First-principles data

1. BeCdSSe (Pmm2, orthorhombic): LDA (VWN) effective mass of electrons 0.17 mₑ
2. B3PSb2 (P3m1, trigonal): PET-OMat-S (machine-learned potential) formation energy 0.3 eV/atom
3. β-MoGe2, under uniaxial strain of +1.6% in the [001] direction: r2SCAN+D3(BJ) mean density of states in a window of roughly ±0.2 eV centred on E_F 0.185 states/eV per atom, Fermi velocity averaged over the Fermi surface 4.221 10⁵ m/s, E_strained − E_unstrained 4.106 meV per atom, uniaxial tensile stress (negative in compression) 5.334 GPa
4. BaLaSi2 (Cmcm, orthorhombic): r2SCAN+D3(BJ) mean density of states in a window of roughly ±0.2 eV centred on E_F 0.665 states/eV per atom
5. Zr2SnGeO8 (Cmmm, orthorhombic): r²SCAN V/N 12 A^3/atom
6. Cr3Si (Pm-3n): optB86b-vdW V/N 11 A^3/atom; vs observed: volume 11.81 Å³/atom (diffraction)
7. TiAlO3 (R-3, rhombohedral): MACE-MPA-0 (machine-learned potential) minimum optical phonon frequency ω_min at the Γ point (imaginary modes negative) 177.8 cm-1
8. MoIr3 (P63/mmc), +0.75% biaxial strain in the (0001) plane: GGA-PBEsol calculated energy gap 0.0 eV
9. Ti4S5Te3 (P3m1, trigonal): HSE06+D3(BJ) mean density of states in a window of roughly ±0.4 eV centred on E_F 0.310 states/eV per atom
10. CdHgS2 (R3m, rhombohedral): HSE calculated lowest direct bandgap 1.011 eV
11. Ag2CdGeSe4 (I-4, tetragonal): GGA-PBEsol V/N 26 A^3/atom
12. face-centered cubic Pd, under biaxial strain of +1.5% in the (111) plane: GFN1-xTB (tight binding) E_strained − E_unstrained 2.502 meV per atom, average in-plane stress (tensile positive) 1.878 GPa